DFT results

tetragonal Cu2HgTiSe4 (I-42m, no. 121) by PET-OMat-S (machine-learned potential) → elastic constant C44 19.74 GPa, Poisson's ratio (Hill average) 0.382, longitudinal speed of sound in a polycrystal 3.630 km/s, transverse speed of sound in a polycrystal 1.588 km/s, elastic Debye temperature 185.0 K
hexagonal NiCuAl2 (P-6m2, no. 187) by SOGGA11 → density of states within about 0.2 eV of the Fermi level 0.408 states/eV per atom, mean Fermi velocity 5.667 10⁵ m/s, Drude plasma energy (mean over directions) 5.862 eV, Drude plasma energy (in the basal plane) 5.287 eV, Drude plasma energy (along c) 6.870 eV, resistivity times mean free path, ρλ (mean over directions) 10.51 10⁻¹⁶ Ω m²
cubic Ru2Si (Fm-3m, no. 225) by DFT (r2SCAN) → volume 14.6 Å³/atom
LaMgAg2In2 (P-3m1) by DFT (r2SCAN) → density of states within about 0.2 eV of the Fermi level 0.564 states/eV per atom, Drude plasma energy (mean over directions) 4.749 eV, Drude plasma energy (in the basal plane) 4.986 eV, Drude plasma energy (along c) 4.236 eV, resistivity times mean free path, ρλ (mean over directions) 13.87 10⁻¹⁶ Ω m², resistivity times mean free path, ρλ (in the basal plane) 12.86 10⁻¹⁶ Ω m²
wurtzite GaP (P63mc), +1% biaxial strain in the (11-20) plane by DFT (r2SCAN) → static dielectric constant 11.3; vs experiment: unstrained GaP (cubic, F-43m): static permittivity = 11.1
CdLuNO (Pmma), on the lattice of MgLuNO by DFT (LDA) → calculated band gap 0.48 eV
trigonal Zn8SSe7 (P3m1, no. 156) by DFT (r2SCAN) (remark: without LO-TO splitting) → highest zone-center phonon frequency 322 cm-1
Sr2AgHg (Amm2) by rVV10 → density of states within about 0.2 eV of the Fermi level 0.661 states/eV per atom, mean Fermi velocity 4.264 10⁵ m/s
orthorhombic Mn3Mo (Immm, no. 71) by DFT (PBEsol) → density of states within about 0.2 eV of the Fermi level 1.313 states/eV per atom, mean Fermi velocity 2.531 10⁵ m/s, spin polarisation near the Fermi level 45.68 %, largest spin moment on one atom 1.540 μB
monoclinic CdHgZn4Se2Te4 (C2, no. 5) by MACE-MPA-0 (machine-learned potential) → shear modulus (Hill average) 17.93 GPa, Young's modulus (Hill average) 47.34 GPa, highest zone-centre vibration of the computed cell 183.3 cm⁻¹, energy of mixing from HgZn2SeTe2 and CdZn2SeTe2 in the Imm2 structure -0.194 meV/atom, Poisson's ratio (Hill average) 0.320, longitudinal speed of sound in a polycrystal 3.433 km/s
W5Mo (Cmmm) by EAM (force field) → volume 15.9 Å³/atom
tetragonal InAl4N5 (I-4, no. 82) by DFT (PBEsol) → formation energy -1.14 eV/atom
TiW3 (P4/mmm) by r²SCAN+rVV10 → density of states within about 0.2 eV of the Fermi level 0.705 states/eV per atom, mean Fermi velocity 5.799 10⁵ m/s
MgCdSSe (P3m1) by AM05 → calculated band gap 1.79 eV
Heusler Co2FeIn (Fm-3m, no. 225) by hybrid DFT (HSE06) → volume 14.2 Å³/atom; vs experiment: volume = 11.67 Å³/atom (diffraction)
tetragonal CaZn3Ga (I4mm, no. 107), lattice parameters set to SrZn3Ga values by hybrid DFT (HSE06) → calculated band gap 0.00 eV
orthorhombic Sr2CuO3 (Immm, no. 71), (010) in-plane biaxial strain of +2%, no out-of-plane cell relaxation by rMS-RPBEl → calculated band gap 0.00 eV; vs experiment: unstrained Sr2CuO3 (Immm): optical gap = 1.5 eV (roughly, the absorption edge, at an unstated temperature)
CaHP (Pnma) by PET-MAD-S 1.6 (machine-learned potential) (remark: without LO-TO splitting) → highest zone-center phonon frequency 2299 cm-1
CrCo2Al (Fm-3m), +2% biaxial strain in the (001) plane by DFT (PBEsol) → volume 11.4 Å³/atom
monoclinic TaTiMo2 (C2/m, no. 12) by RPA@r²SCAN → formation energy -0.05 eV/atom
Sc2InN3 (Immm), at 15 GPa by DFT (PBEsol) → calculated band gap 1.00 eV
trigonal AlB2P3 (P3m1, no. 156), +1.5% uniaxial deformation along [0001] by PET-OMat-S (machine-learned potential) → volume 14.6 Å³/atom
cubic MgLu3N (Pm-3m, no. 221) by DFT (LDA) → lowest optical phonon at the zone centre (negative if imaginary) 91.44 cm⁻¹
hexagonal Ga2TeS (P6_3mc, no. 186), P = 4 GPa by HSE06+D3 → lattice constant a 3.753 Å, lattice constant c 15.42 Å, density 5.281 g/cm³, mean distance to the nearest neighbour 2.429 Å, shortest distance from S to its first shell of neighbours 2.374 Å, longest distance from S to its first shell of neighbours 2.374 Å
Cd7S4TeSe2 (Cm) by DFT (PBEsol) → formation energy -0.57 eV/atom
rhombohedral BaNiF6 (R-3m, no. 166), ε = +2% along [1-100], all other strain components zero by r²SCAN0 → calculated band gap 4.94 eV
rutile SnO2 (P4_2/mnm, no. 136) by DFT (PBEsol) → formation energy -1.74 eV/atom; vs experiment: formation enthalpy = -138.8 kcal/mol (rutile)
monoclinic InGaI6 (C2, no. 5) by RS-DDH+SOC → calculated smallest direct gap 2.344 eV
orthorhombic Cu2ZnGeS2Se2 (Fmm2, no. 42) by DFT (r2SCAN) → density 5.035 g/cm³, mean distance to the nearest neighbour 2.312 Å, lattice constant a 7.619 Å, lattice constant b 7.724 Å, lattice constant c 10.92 Å, mean distance from the Ge site to its 4 nearest neighbours 2.334 Å
rock-salt PbTe (Fm-3m) by hybrid DFT (HSE06) (remark: without LO-TO splitting) → highest zone-center phonon frequency 21 cm-1; vs experiment: highest zone-centre phonon = 31.69 cm⁻¹ (300 K, zone-centre TO phonon)
CaPN (P21/m), on the lattice of CaAsN by PET-OMAD-S (machine-learned potential) (remark: without LO-TO splitting) → highest zone-center phonon frequency 891 cm-1
rhombohedral RbAg2RhF6 (R-3, no. 148) by DFT (r2SCAN) → mean electron effective mass 0.58 m_e